Calculated properties

With DFT-r2SCAN, we obtain for orthorhombic Ge2Pt (space group Cmce) (on the lattice of NiGe2) a calculated band gap of 0.00 eV. Experimentally, unstrained Ge2Pt (Pnnm) has a band gap of 0 eV (metallic, no gap).
Calculations on trigonal GaIn2N4Sc (space group P3m1) (-1.2% biaxial strain in the (0001) plane) with DFT-PBE yield a calculated band gap of 0.83 eV.
Calculations on orthorhombic BN (space group Fmm2) with HSE06@PBE yield a calculated band gap of 4.61 eV. As measured, BN (h-BN, P63/mmc) has a band gap of 6.1 eV.
Calculations on NaBiS2 (space group Cccm) with r²SCAN+D3(BJ) yield a calculated band gap of 1.14 eV. Experiment gives NaBiS2 (alloy, Fm-3m) a band gap of 1.4 eV (nanostructure, optical absorption).
With DFT (LDA), we obtain for cubic Ag2MgSc (space group Fm-3m) a calculated band gap of 0.00 eV.
With DFT-PBEsol, we obtain for orthorhombic Co11HfY (space group Imm2) a calculated band gap of 0.00 eV.
With DFT-r2SCAN, we obtain for tetragonal NaO10Sr2Ta3 (space group P4/mmm) a calculated band gap of 2.61 eV.
With DFT-PBE, we obtain for Fe3Co2Ni (space group P4/mmm) (+2% uniaxial strain along [001]) a calculated band gap of 0.00 eV.
Calculations on rutile O2Ti (-0.5% biaxial strain in the (001) plane) with PBE0 yield a calculated band gap of 4.09 eV. In experiments on unstrained O2Ti (rutile, P42/mnm), the band gap is 3.1 eV (bulk).
With HSE03, we obtain for rhombohedral C2CoMnO6 (space group R-3) (remark: doubtful: the step to a band edge, which was taken from another method's bands, may not hold here) a calculated band gap of 3.60 eV.
With mBJ, we obtain for tetragonal Al2Ru (space group I4/mmm) (-1% biaxial strain in the (001) plane) a calculated band gap of 0.00 eV. As measured, unstrained Al2Ru (Fddd) has a band gap of 0.3 eV (polycrystal, 95% dense, Arrhenius fit of resistivity above 500 K).
Calculations on tetragonal F2Sn (space group P41212) (+1.6% uniaxial strain along [100]) with DFT-HSE06 yield a calculated band gap of 4.29 eV.